crystal & space group & system & theory & result & lab value \\
\hline
TiWAl6 intermetallic & C2/m, no. 12 & - & r2SCAN meta-GGA & ΔH_f -0.33 eV/atom & - \\
magnesium ruthenium oxide MgRuO4 & I41/amd, no. 141 & - & r2SCAN meta-GGA & ΔH_f -1.49 eV/atom & - \\
chromium molybdenum silicide Cr3Mo3Si2 & R-3, no. 148 & under 2.5 GPa & DFT (PBEsol) & density of states within about 0.4 eV of the Fermi energy 0.605 states/eV per atom & - \\
V4WC4P & R-3m & - & optB86b-vdW & density of states within about 0.2 eV of the Fermi energy 0.743 states/eV per atom & - \\
WPt4Ir3 intermetallic & I4/mmm, no. 139 & - & HSE12s & calculated E_g 0.00 eV & - \\
ZnGeTe & P3m1, no. 156 & - & r2SCAN+rVV10 & cell volume per atom 22.2 Å³/atom & - \\
scandium chromium carbide ScCr4C4 & I4/m, no. 87 & - & PET-OMat-S (machine-learned potential) & cell volume per atom 10.3 Å³/atom & - \\
RbPbBi intermetallic & P63mc, no. 186 & (11-20) plane strained biaxially by +2% & PET-OMAD-S (machine-learned potential) & cell volume per atom 42.4 Å³/atom & - \\
β-iron disilicide & - & under 2 GPa & HSE06 hybrid DFT & calculated direct gap E_g,dir 1.784 eV; m_h* (harmonic average over directions) 0.265 m0 & FeSi2 (Cmce) at ambient pressure: hole mass = 0.9 m_e (multi-band fit to Udono's measured conductivity); FeSi2 (β, Cmce) at ambient pressure: smallest direct gap = 0.87 eV (298 K, optical measurements) \\
Zr4AlSiC2 & P-6m2, no. 187 & - & r2SCAN-L & ΔH_f -0.78 eV/atom & - \\
C10H2CuF12O4 & P-1, no. 2 & - & optPBE-vdW & maximum local spin moment 0.565 Bohr magnetons & - \\
CaSbS3 & R-3 & - & rev-vdW-DF2 & m_h* (harmonic average over directions) 1.790 m0 & - \\